Computed values

Calculations on AlBAs2 [R3m] with TPSS yield a theoretical Eg^dir of 0.595 eV.
Calculations on antifluorite Na2O (at 10 GPa) with PBE+D3(BJ) yield a volume of 12 Å3/atom. In the lab, Na2O (Fm-3m) at ambient pressure shows a volume of 14.25 Å³/atom (diffraction).
With MS2, we obtain for half-Heusler LiMgAs (at 5 GPa) a CBM effective mass of 0.29 m₀.
Calculations on Al2BAs3 [I-4m2] (-0.5% biaxial strain in the (110) plane) with HSE06 hybrid DFT yield a theoretical Eg^dir of 1.571 eV.
Calculations on NiCuRu [P3m1] with r2SCAN meta-GGA yield a ΔEf of 0.2 eV/atom.
Calculations on ScPt [Pm-3m] (on the lattice of ScRu) with DFT (PBEsol) yield a mean nearest-neighbour distance of 2.744 angstrom and an average Pt-site bond length (8 nearest neighbors) of 2.744 angstrom.
With r2SCAN meta-GGA, we obtain for rock-salt LaP a bulk modulus of 76 GPa. In experiments on it, the bulk modulus is 67 GPa.
Calculations on HfTi2CN2 [P3m1] with r2SCAN meta-GGA yield an electrical resistivity at 300 K of 26 μΩ-cm.
With PET-OMAD-S (machine-learned potential), we obtain for NaI [Fm-3m] a volume of 33 Å3/atom. In the lab, it shows a volume of 33.90 Å³/atom (diffraction).
With DFT (PBEsol), we obtain for NaAg3Cl4 [Pm-3m] a G_Hill of 10.95 GPa, a VRH-averaged elastic modulus E of 30.56 GPa, a frequency of the highest optical mode at Γ in the computed cell of 220.6 cm-1, a mixing enthalpy with respect to Fm-3m AgCl and Fm-3m NaCl of -1.962 meV/atom, a ν (Hill average) of 0.396 and a polycrystalline longitudinal elastic wave velocity vl of 3.583 km/s.
Calculations on L11 PtCu [R-3m] (+2% biaxial strain in the (0001) plane) with DFT (PBEsol) yield an electrical resistivity at 300 K of 4 μΩ-cm.
Calculations on V2TaNbC4 [P4/mmm] with DFT (PBEsol) (remark: doubtful; without LO-TO splitting) yield a highest optical phonon frequency at Γ of 757 cm-1.